Sr₂RuAlO₆ (Fm3̄m), biaxial ε_∥ = +1.5%, (001) plane | hybrid DFT (HSE06) (remark: not the ground state) | calculated band gap 1.8 eV
LiAgIn2S4 (I-4) | hybrid DFT (HSE06) | calculated band gap 2.4 eV
Au₂CdI₄ (P4̄2m), keeping the Ag₂CdI₄ lattice | DD-RSH-CAM | calculated band gap 2.6 eV
Ti₂VSi₃ (Amm2), under 12 GPa pressure | hybrid DFT (HSE06) | calculated band gap 0.0 eV
copper, uniaxial [001] strain of +1% | hybrid DFT (HSE06) | calculated band gap 0.0 eV [observed: unstrained Cu (Fm-3m): band gap = 0 eV (a metal, no gap)]
MgZn4Se3Te2 (R3m), -2% biaxial strain in the (0001) plane | DFT (PBEsol) | calculated band gap 0.4 eV
thallous tungstate (I4̄2m) | DFT (r2SCAN) | calculated band gap 2.4 eV
chalcopyrite BeSiN2 (I-42d) | evGW0@r²SCAN | calculated band gap 5.2 eV
cadmium monosulfide (Cmc2₁) | DFT-LDA | calculated band gap 1.0 eV [observed: CdS (hexagonal, P63mc): band gap = 2.53 eV]
Cd₇S₆Se (R3m) | HSEsol+SOC | calculated band gap 1.4 eV
Sn₂HfGeN₄ (Cm) | RS-DDH | calculated band gap 1.9 eV
MoSeTe (R3m), biaxial ε_∥ = -1.5%, (0001) plane | HSE12 | calculated band gap 1.4 eV
Ba₂BiNbO₆ (R3̄), biaxial ε_∥ = -1%, (0001) plane | hybrid DFT (HSE06) | calculated band gap 3.1 eV [observed: Ba2BiNbO6 (double perovskite, R-3): band gap = 2.8 eV (film, 300 K, UV-vis-NIR absorption)]
TiTaPdAl3 (Amm2) | DFT (r2SCAN) | calculated band gap 0.0 eV
Cr3Si-type trimolybdenum silicide | DFT (r2SCAN) | calculated band gap 0.0 eV [observed: band gap = 0 eV (a metal, no gap)]
CdInGaSe₂Te₂ (C2) | DFT-LDA | calculated band gap 0.9 eV